Calculated properties

thortveitite-type Mg2O7P2; PBEsol; atomic volume: 10.7 A^3/atom [lab value: volume = 10.69 Å³/atom (diffraction)]
BInSb2 in P-4m2, uniaxial [001] strain of +0.8%; LDA; atomic volume: 24.5 A^3/atom